At the DFT-PBEsol level, a (110) superlattice of perovskite SrTiO3 and CaTiO3 (1 and 1 cation planes in turn, stress-free, space group P42mc, pseudocubic axes a ≤ b) (remark: not checked against measurements) shows a lattice constant a of 3.836 Å, a unit cell parameter b of 3.836 Å, a cell length c of 3.906 Å, a V_cell/Z of 57.47 Å3 and a mean octahedron–anion–octahedron bond angle of 158.7 °.
At the DFT-r2SCAN level, Gd-doped polar orthorhombic Hf₀.₅Zr₀.₅O₂ (Pca2₁) with Gd on 6.25% of cation sites and charge-compensating vacancies on 1.56% of O sites ((111) film, -3% biaxial strain, one Hf₁₅Zr₁₅Gd₂O₆₃ SQS) (remark: not checked against measurements) shows an a of 5.209 Å, a b-axis lattice parameter of 5.027 Å and a c-axis length of 5.082 Å.
At the DFT-r2SCAN level, copper diselenide (No. 205) shows a lattice constant a of 6.131 Å. When CuSe2 (Pa-3) is measured, a = 6.123 Å.
At the r2SCAN+rVV10 level, perovskite-phase BaZrO₃ ((001) film, -2% epitaxial strain, I4/mcm structure, pseudocubic cell with a ≤ b) (remark: not checked against measurements) shows a lattice constant a of 4.110 Å, a unit cell parameter b of 4.110 Å, a cell length c of 4.251 Å, a V_cell/Z of 71.81 Å3 and a mean octahedron–anion–octahedron bond angle of 170.9 °.
According to DFT-PBEsol, layered perovskite Sr₃Ti₂O₇ (Ruddlesden-Popper type) with Ba occupying 2 of the Sr sites in every 2 formula units (lowest arrangement found, stress-free, space group I4/mmm, the ideal Ruddlesden-Popper cell's axes a ≤ b) (remark: not checked against measurements) has a lattice constant a of 3.925 Å, a unit cell parameter b of 3.925 Å, a cell length c of 20.386 Å, a V_cell/Z of 157.02 Å3 and a mean octahedron–anion–octahedron bond angle of 179.5 °.
At the DFT-PBEsol level, AlB2-type scandium diboride shows a lattice constant a of 3.125 Å and a unit cell dimension c of 3.486 Å. When it is measured, a = 3.148, c = 3.515 Å (298 K).
According to DFT-r2SCAN, AlN with 16.7% cation-site Cr doping in the layered-hexagonal (h-BN-type) phase, layers held planar (fully relaxed, single Al₄₀Cr₈N₄₈ SQS) (remark: not checked against measurements; an electronic state is unsure) has an a of 3.328 Å and a c-axis length of 4.128 Å.
At the r2SCAN+rVV10 level, charge-compensated Y/Gd co-doped polar orthorhombic ZrO₂ (Pca2_1) with Y on 6.25% and Gd on 6.25% of cation sites and vacancies on 3.12% of O sites (fully relaxed, single Zr₂₈Y₂Gd₂O₆₂ SQS) (remark: not checked against measurements; a more distorted form of the stress-free polar phase is lower) shows an a of 5.288 Å, a b-axis lattice parameter of 5.106 Å and a c-axis length of 5.160 Å.
According to r2SCAN+rVV10, layered hexagonal (held flat) GaN with In on 16.7% of the cation sites (stress-free, one quasi-random Ga40In8N48 cell) (remark: not checked against measurements) has an a of 3.368 Å and a c-axis length of 4.777 Å.
According to DFT (LDA), Zn/Ta co-doped zinc-blende AlN (33.3% Zn and 16.7% Ta, as fractions of cation sites) (fully relaxed, single Al₂₄Zn₁₆Ta₈N₄₈ SQS) (remark: not checked against measurements) has an a of 4.475 Å.
According to DFT-r2SCAN, wurtzite Al0.75Sc0.25N with Gd on 12.5% of the cation sites (stress-free, one quasi-random Al30Sc12Gd6N48 cell) (remark: not checked against measurements) has an a of 3.326 Å and a c-axis length of 5.076 Å.
According to r2SCAN+rVV10, layered hexagonal (held flat) ZnO with Mg on 66.7% of the cation sites (clamped to the wurtzite phase's (0001) plane at -1% biaxial strain, one quasi-random Mg32Zn16O48 cell) (remark: not checked against measurements) has an a of 3.225 Å and a c-axis length of 4.540 Å.